DFT results

r²SCAN run on Cd1 Hg1 P4 Si1 Sn1 (Ama2, #40) finished: cell volume per atom = 23 Å3/atom
GGA-PBEsol run on Co1 Ir1 Ru16 (C2/m, #12) finished: mean density of states in a window of roughly ±0.4 eV centred on E_F = 1.057 states/eV per atom, energy relative to the composition-weighted average of IrRu8 and CoRu8 in their I4/mmm forms = 2.022 meV atom⁻¹
r²SCAN run on As1 Ga5 N2 P2 (Imm2, #44) finished: cell parameter a = 3.648 Å, unit-cell parameter b = 3.649 Å, c lattice constant = 24.96 Å
r²SCAN run on Ag2 Al3 La2 (C2/m, #12), silicon replacing aluminum (5-fold site), site fraction 1/12 finished: mean density of states in a window of roughly ±0.4 eV centred on E_F = 0.563 states/eV per atom
r²SCAN run on Mg1 Pd6 Zn5 (Cmmm, #65) finished: cell volume per atom = 14 Å3/atom
r²SCAN run on Fe1 Ga3 Sc3 Sn2 (P-62m, #189), neutral iron on the tin site, calculated in a cell of 27 atoms finished: mean radial displacement of the defect's first coordination shell (positive outward) = -0.245 Å, maximum atomic displacement in the host lattice = 0.381 Å
r²SCAN run on Al5 Cu1 Ta2 (P4/mmm, #123), neutral vacancy on the aluminum sublattice (next to 8 Al and 4 Ta), calculated in a cell of 32 atoms finished: mean density of states in a window of roughly ±0.4 eV centred on E_F = 0.674 states/eV per atom
PET-OMat-S (machine-learned potential) run on Co1 Ga1 Ni2 Y4 (Pmm2, #25) finished: G_H = 21.23 GPa, Hill-averaged Young's modulus = 57.95 GPa, ω_max(Γ) of the simulation cell = 203.4 cm^-1, energy relative to the composition-weighted average of Y4Co3Ga and Y4Ni3Ga in their Pmm2 forms = 6.948 meV atom⁻¹, Poisson's ratio (Voigt–Reuss–Hill average) = 0.365, polycrystalline P-wave velocity = 4.091 km s⁻¹
r²SCAN run on Bi1 C4 Y8 (C2/m, #12), (110) facet, film 3.5 angstroms in thickness finished: mean density of states in a window of roughly ±0.2 eV centred on E_F = 0.686 states/eV per atom
r²SCAN run on Au1 Cu2 Y4 Zn1 (R-3m, #166), (10-10) facet, film 4.3 angstroms in thickness finished: mean density of states in a window of roughly ±0.2 eV centred on E_F = 1.124 states/eV per atom
GGA-PBEsol run on ZrPdIn5 (P4/mmm), Pt substituting for Pd, 1 in 4 finished: energy of substitution = 0.0 eV
vdW-DF run on IrZnGa4 (I4/mcm), neutral Zn vacancy, 24-atom cell finished: mean density of states in a window of roughly ±0.4 eV centred on E_F = 0.406 states/eV per atom
DFT-LDA run on β-silver gallate finished: computed lowest direct band-gap energy E_dir = 0.355 eV [experiment: band gap = 2.2 eV (powder)]
r²SCAN run on Ag1 Ga1 Mg2 S2 Se2 (Fmm2, #42) finished: median ħω of optical transitions = 6.522 eV, energy relative to the composition-weighted average of Mg2AgGaS4 and Mg2AgGaSe4 in their I-42m forms = 5.729 meV atom⁻¹
HISS run on Na2ThAs2 (P-3m1), (10-11) surface, 13.7 Å film finished: electron affinity χ = 4.2 eV
r²SCAN+D3(BJ) run on C1 Cs1 O3 (R-3c, #167), (11-20) facet, film 11.9 angstroms in thickness finished: computed E_gap = 0.0 eV